Simulation summary

According to MACE-MPA-0 (machine-learned potential), FeH2Hf (Cmmm, No. 65) (remark: without LO-TO splitting) has a maximum zone-center phonon frequency (no LO-TO splitting) of 1462 1/cm.
According to PET-MAD-S 1.6 (machine-learned potential), HfSi4Ta2Zr (Pmmm, No. 47) (remark: without LO-TO splitting) has a maximum zone-center phonon frequency (no LO-TO splitting) of 371 1/cm.
According to PBE, wurtzite CdS (P63mc, No. 186) (biaxial ε_∥ = -0.8%, (0001) plane) (remark: without LO-TO splitting) has a maximum zone-center phonon frequency (no LO-TO splitting) of 284 1/cm. In the lab, CdS (F-43m) shows a highest zone-centre phonon of 246 cm⁻¹ (film, 4.1 nm, 100 K, in situ resonant Raman).
According to PBE, L10 CuNi (P4/mmm) (+3% uniaxial strain along [100]) (remark: without LO-TO splitting) has a maximum zone-center phonon frequency (no LO-TO splitting) of 270 1/cm.
At the MACE-MPA-0 (machine-learned potential) level, ScPtSn2 (P4/mmm) (remark: without LO-TO splitting) shows a maximum zone-center phonon frequency (no LO-TO splitting) of 199 1/cm.
At the GFN1-xTB (tight binding) level, GaAl2As3 (P3m1) (remark: without LO-TO splitting) shows a maximum zone-center phonon frequency (no LO-TO splitting) of 348 1/cm.
At the PBEsol level, AgCoAl (I4mm) (remark: without LO-TO splitting) shows a maximum zone-center phonon frequency (no LO-TO splitting) of 313 1/cm.
According to PBEsol, B2 AlRu (-3% uniaxial strain parallel to [001]) (remark: without LO-TO splitting) has a maximum zone-center phonon frequency (no LO-TO splitting) of 332 1/cm.
According to MACE-MPA-0 (machine-learned potential), Ge2MgO6Zn (R3, No. 146) (remark: without LO-TO splitting) has a maximum zone-center phonon frequency (no LO-TO splitting) of 651 1/cm.
At the PET-OMat-S (machine-learned potential) level, CNNbV (P3m1, No. 156) (remark: without LO-TO splitting) shows a maximum zone-center phonon frequency (no LO-TO splitting) of 694 1/cm.
According to rigid-ion Morse (force field), ZnSiO3 (R32) (remark: without LO-TO splitting) has a maximum zone-center phonon frequency (no LO-TO splitting) of 920 1/cm.
According to PET-MAD-S 1.6+D3(BJ) (machine-learned potential), 3R-MoS2 (R3m) (remark: without LO-TO splitting) has a maximum zone-center phonon frequency (no LO-TO splitting) of 437 1/cm. Experiment gives MoS2 (P63/mmc) a highest zone-centre phonon of 470 cm⁻¹ (300 K, infrared reflectivity).